{"compound": "CuNCO", "space_group": "Cm", "system": "+1.2% uniaxial strain along [010]", "method": "PET-MAD-S 1.6 (machine-learned potential)", "V/N [Å³/atom]": 13}
{"compound": "LiCu2TaSeS3", "space_group": "Imm2", "method": "AM05", "remark": "doubtful: it includes the strain energy of another functional's geometry", "total-energy difference E − E(ordered Cm) [meV/atom]": 1.521}
{"compound": "C18H14O2S2", "space_group": "P-1", "system": "external pressure of 4 GPa", "method": "rVV10", "remark": "doubtful", "directionally averaged hole effective mass (harmonic mean) [m_0]": 1.254}
{"compound": "wurtzite-stannite MgCu2SiS4", "system": "biaxial ε∥ = -0.5%, (001) plane", "observed": "unstrained MgCu2SiS4 (Pmn21): volume 18.83 Å³/atom (293 K, diffraction)", "method": "GGA-PBEsol", "V/N [Å³/atom]": 18}
{"compound": "Ca2Pd3Ga", "space_group": "R-3m", "method": "r²SCAN", "V/N [Å³/atom]": 19}
{"compound": "V2Ru", "space_group": "P-3m1", "method": "SevenNet-l3i5 (machine-learned potential)", "remark": "without LO-TO splitting", "maximum zone-center phonon frequency (no LO-TO splitting) [cm⁻¹]": 202}
{"compound": "Al2SnSi3O11", "space_group": "P1", "method": "r2SCAN+D3(BJ)", "formation enthalpy [eV per atom]": -2.8}
{"compound": "CuAlF4", "space_group": "P-43m", "method": "LDA", "remark": "doubtful: the cell is unstable against strain in DFT", "stiffness matrix element C11 [GPa]": 81.03, "stiffness matrix element C12 [GPa]": 83.64, "stiffness matrix element C44 [GPa]": -75.46}
{"compound": "Sc2Au2Zn3", "space_group": "C2/m", "method": "LDA", "remark": "doubtful: it includes the strain energy of another functional's geometry", "formation enthalpy [eV per atom]": -0.5}
{"compound": "L12 TiPt3", "space_group": "Pm-3m", "system": "uniaxially strained by -1% along [110]", "method": "HSE06", "computed band-gap energy [eV]": 0.0}
{"compound": "ZrSn2S2Se4", "space_group": "Cm", "system": "external pressure of 4 GPa", "method": "rev-vdW-DF2", "V/N [Å³/atom]": 23}
{"compound": "LaRhIn4Si2", "space_group": "P4/mmm", "method": "r2SCAN+SOC", "V/N [Å³/atom]": 22}
{"compound": "Ga3Al2P4Sb", "space_group": "R3m", "method": "LDA", "remark": "doubtful: it includes the strain energy of another functional's geometry", "formation enthalpy [eV per atom]": -0.4}
{"compound": "TaCu", "space_group": "P4/mmm", "method": "LDA", "near-Fermi-level density of states (DOS, window half-width ≈ 0.2 eV) [states/eV per atom]": 0.856, "average band velocity magnitude at EF [10⁵ m/s]": 4.925}
{"compound": "nickel orthosilicate", "space_group": "Fd-3m", "system": "uniaxial [111] strain of -1.5%, laterally clamped", "observed": "unstrained Ni2SiO4 (Pnma): ordered moment 2.03 μB (for Ni, 2 K, neutron powder diffraction)", "method": "r2SCANh", "largest local magnetic moment (spin contribution) [μ_B]": 1.701}
{"compound": "Hg3Be5S7Se", "space_group": "P3m1", "method": "HSE06", "computed band-gap energy [eV]": 1.3}